First-principles data

PBE+U gives NiCaRb2F6 (space group R-3m) a theoretical band gap on the k-point mesh, which may exceed the true gap (0 if below 0.1 eV) of 5.75 eV. PET-OMat-S (machine-learned potential) gives PdNiGe (space group P63/mmc) a lowest optical phonon frequency at Γ (imaginary shown as negative) of 33.52 cm-1. PBE+D3(BJ) gives cadmium telluride (remark: without LO-TO splitting) an ω_max(Γ) of 142 cm-1. Measurements on CdTe (F-43m) find a highest zone-centre phonon of 141 cm⁻¹ (Raman scattering). DFT-PBEsol gives Li4Ag3NaS4 (space group P-43m) (+2% equibiaxial strain in (001), other strain components zero) a theoretical E_g (direct) of 0.857 eV. WC predicts that gold(I) oxide in the cuprite structure has a bulk modulus B_0 of 119 GPa. Vashishta (force field) gives β-quartz silica (under uniaxial strain of -2.4% in the [1-100] direction) a volume of 13 Å³/atom. When unstrained SiO2 (P6222) is measured, the volume is 13.23 Å³/atom (diffraction). DFT-PBEsol predicts that AgLaO2 (space group R-3m) (under uniaxial strain of -2% in the [0001] direction) has a strain-induced change in total energy of 3.604 meV atom⁻¹ and an axial stress under uniaxial loading (tensile positive) of -2.936 GPa. PBE+D3(BJ) predicts that Ta3VSe8 (space group P3m1) has a magnetization M of 0.1 μB per atom.